Computed values

When ordered Hf₀.₅Zr₀.₅GeO₄ (#2) is calculated with r²SCAN+rVV10, the mean electron effective mass is 0.50 electron masses. We ran PBEsol on Ga₄Cu₅Mg₂ (#69) and found that its lattice constant a is 4.967 Å, its lattice constant b is 8.686 Å and its lattice constant c is 15.93 Å. When the (110) surface of Ti2FeIn (P4/mmm) (4.1 Å film) is calculated with r²SCAN, the work function is 4.37 eV. When HfTiTaFe (Fmmm) is calculated with PBEsol (remark: doubtful: it relaxed to a cell whose proportions differ from the given one's by over 8%), the density of states within about 0.4 eV of the Fermi level is 1.116 states/eV per atom, the spin polarisation near the Fermi level is -0.43 %, the largest spin moment on one atom is 0.514 μB and the energy of mixing from Ti2TaFe and Hf2TaFe in the I4/mmm structure is 16.06 meV/atom. When a thin film exposing the (101̄0) face of CuPt₂SrSi₂ (roughly 11 angstroms thick, using the ordered phase's crystallographic axes, outermost platinum atoms replaced by palladium) is calculated with r²SCAN, the work function is 4.38 eV. When the (010) surface of AgCu3Au4Sn4 (C2/m) (6.5 Å film) is calculated with PBEsol (remark: doubtful: the k-mesh, or the interpolation on it, may be too coarse), the work function is 4.47 eV. When Bi incorporated on the Sr sublattice in K2NiF4-type TiSr₂O₄ (1 out of 10) is calculated with r²SCAN (remark: doubtful), the net spin moment of the cell is 0.124 μB and the largest spin moment on one atom is 0.025 μB. When Al incorporated on the In sublattice in Ga₄InAu₃Ca₂ (#115) (1 out of 4) is calculated with r²SCAN, the lattice constant a is 4.286 Å, the lattice constant c is 11.19 Å, the mean distance from the doped site to its 8 nearest neighbours is 2.785 Å and the change in volume per atom is -1.066 %. We ran r²SCAN on the (110) surface of MgHfNi2Bi2 (I-42d) (8.7 Å film) and found that its surface energy is 1.22 J/m². We ran HSE06 on In incorporated on the Ti sublattice in a sheet of PtTiSe₄ (1 out of 6) and found that its computed widest gap near the Fermi level is 1.019 eV and its computed gap between filled and empty levels is 0.000 eV. We ran PBEsol on the (101) surface of Zr2TiGa2 (P4/mbm) (5.0 Å film) and found that its density of states within about 0.2 eV of the Fermi level is 1.067 states/eV per atom and its largest spin moment on one atom is 0.000 μB. When Tl₄HgS₂(100) (#2) (7.8-Å-thick slab) is calculated with HISS+SOC, the ionization potential is 4.95 eV. When V₄N (#221) is calculated with HISS, the computed band gap is 0.00 eV. We ran DD-RSH-CAM on a neutral S vacancy defect (site 2 of 2) in Cu₂BaGeS₄ (#152) (24-site supercell) and found that its computed widest gap near the Fermi level is 2.929 eV and its computed gap between filled and empty levels is 2.929 eV. Measurements on undoped Cu2BaGeS4 (P3121) find a band gap of 2.47 eV (powder). When a neutral Zn vacancy in Hg2Zn2OF6 (Fd-3m) (44-atom cell) is calculated with r²SCAN (remark: doubtful: the moment doesn't fit the electron count, so bands are partly filled on this k-mesh), the net spin moment of the cell is 1.778 μB and the largest spin moment on one atom is 0.359 μB. When RuWV₄(100) (#65) (6.3-Å-thick slab) is calculated with HSE06 (remark: doubtful: it includes the strain energy of another functional's geometry), the surface energy is 3.37 J/m². When a neutral O vacancy (site 2 of 2) in Ti2VO6 (P42/mnm) (36-atom cell) is calculated with OFR2, the computed widest gap near the Fermi level is 1.223 eV and the computed gap between filled and empty levels is 0.000 eV. We ran PBEsol on Ni incorporated on the Mn sublattice in MnNaSi₂O₆ (#15) (1 out of 4) and found that its substitution energy is 2.07 eV. We ran r²SCAN on a thin film exposing the (010) face of HCdOF (roughly 11 angstroms thick, using the ordered phase's crystallographic axes, outermost fluorine atoms replaced by chlorine) and found that its electron affinity is 5.13 eV. When Ni incorporated on the Co sublattice in Al₁₁Co (#164) (1 out of 4) is calculated with HSE06 (remark: doubtful), the substitution energy is 0.28 eV. When Cr₃W₂V(101) (#123) (11.2-Å-thick slab) is calculated with HISS (remark: doubtful: it includes the strain energy of another functional's geometry), the surface energy is 4.15 J/m². We ran PBEsol on neutral Ga on the Sb site (site 4 of 6) in Al₄GaInSb₆ (#6) (48-site supercell, all Δμ = 0 relative to the elemental phases) (remark: doubtful) and found that its formation energy is 1.77 eV. We ran r²SCAN on Bi₂MgBaO₅ (#71) and found that its hole mass (harmonic mean over directions) is 0.887 m_e. We ran HSE06+D3 on a two-dimensional (2D) nanosheet of SnTiS₃Se (#6) (1-layer) and found that its mean distance to the nearest neighbour is 2.466 Å, its height between the outermost atoms is 3.127 Å, its lattice constant a is 3.565 Å and its lattice constant b is 12.43 Å.